Calculated properties

(10-10) NbAu2 surface in No. 191, film thickness 8.0 Å by r2SCAN meta-GGA -> E_surf 2.02 J/m^2
(100) MnFe2Ni3 surface in No. 129, film thickness 7.0 Å by DFT (PBEsol) -> E_surf 2.66 J/m^2
Ni5GeSi in No. 123, Si_Ge^{0}, 28-atom cell, chemical potentials of the pure elements by PET-OMat-S (machine-learned potential) -> defect formation energy -0.60 eV
Ni3In in Pm-3m by HISS -> electronic DOS in a window of about ±0.4 eV centered on the Fermi energy 0.297 states/eV per atom, spin polarization near E_F -18.99 %, maximum local spin moment 0.580 μB
beta-Y2NCl3 by HSE06 hybrid DFT -> theoretical largest eigenvalue gap in the neighborhood of the Fermi level 3.109 eV, theoretical occupied-unoccupied gap 3.109 eV
V7Cr in No. 139 by HSE06 hybrid DFT -> theoretical E_gap 0.00 eV
Mg2SeI2, two-dimensional structure by HSE06 hybrid DFT -> E_vac − E_CBM 3.29 eV
SrRh2SiGe in No. 107, As_Ge, 1 of 5 replaced by HSE06 hybrid DFT -> energy of substitution -0.22 eV
La6In2O in Fm-3m, neutral In vacancy, 36-atom cell by MS1 -> electronic DOS in a window of about ±0.4 eV centered on the Fermi energy 1.063 states/eV per atom
Fe5Co4Ni in No. 83, V_Fe^{0} (next to 8 Co), 30-atom cell, chemical potentials of the pure elements by r2SCAN meta-GGA (remark: doubtful: it includes the strain energy of another functional's geometry) -> defect formation energy 1.91 eV
Sc5GeTe4 in I4/m, (110) surface, 12.9 Å film by HSE12s+SOC -> theoretical E_gap 0.00 eV
Sb2SSe2 in No. 166, two-dimensional structure, number of layers: 1 by HSEsol -> theoretical E_gap 0.95 eV; vs lab value: Sb2SSe2 (alloy, Pnma): band gap = 1.25 eV (nanostructure, optical absorption)
Hg3Zn2Se2Te3 in Cm, (010) surface, 6.5 Å film by r2SCAN meta-GGA -> theoretical E_gap 1.34 eV
SrLaAuSTe2 in Cmcm by r2SCAN+SOC (remark: doubtful: it includes the strain energy of another functional's geometry) -> formation energy from the elements -1.58 eV/atom
W2S5O in C2/m by r2SCAN meta-GGA -> formation energy from the elements -0.49 eV/atom
In2Al3As4Sb in I-4m2, neutral Li interstitial, 30-atom cell, from the pure elements by OFR2 (remark: doubtful: it includes the strain energy of another functional's geometry) -> defect formation energy 0.31 eV
(010) Ba3NF3 surface in No. 11, film thickness 6.0 Å by HSE06 hybrid DFT -> E_surf 0.49 J/m^2
Pd2InS3 in P-3m1, C substituting for S, 1 in 18 by DFT (PBEsol) -> electronic DOS in a window of about ±0.4 eV centered on the Fermi energy 0.343 states/eV per atom
(010) K2HOBr surface in No. 11, film thickness 4.2 Å by HISS -> theoretical E_gap 5.43 eV
(100) ScTiN surface in No. 62, film thickness 10.6 Å by HSE06 hybrid DFT (remark: doubtful: it includes the strain energy of another functional's geometry) -> E_surf 1.75 J/m^2
BaSrTiSe4 in P21/m, neutral Ti vacancy, 28-atom cell by r2SCAN meta-GGA -> mean outward relaxation of the nearest neighbours around the defect -0.438 Å, largest displacement magnitude among host-lattice atoms 0.799 Å
(11-20) TiCo2P2 surface in No. 164, film thickness 5.4 Å by DFT (PBEsol) -> electronic DOS in a window of about ±0.2 eV centered on the Fermi energy 1.065 states/eV per atom
Ni6In2BiSb in P-6m2, neutral Ni vacancy (next to 2 In, 6 Ni and 3 Sb), 30-atom cell, from the pure elements by DFT (PBEsol) -> defect formation energy -0.06 eV
BaN3Br in No. 11 by DFT-LDA (remark: doubtful) -> hole effective mass m_h* harmonically averaged over directions 1.233 m_0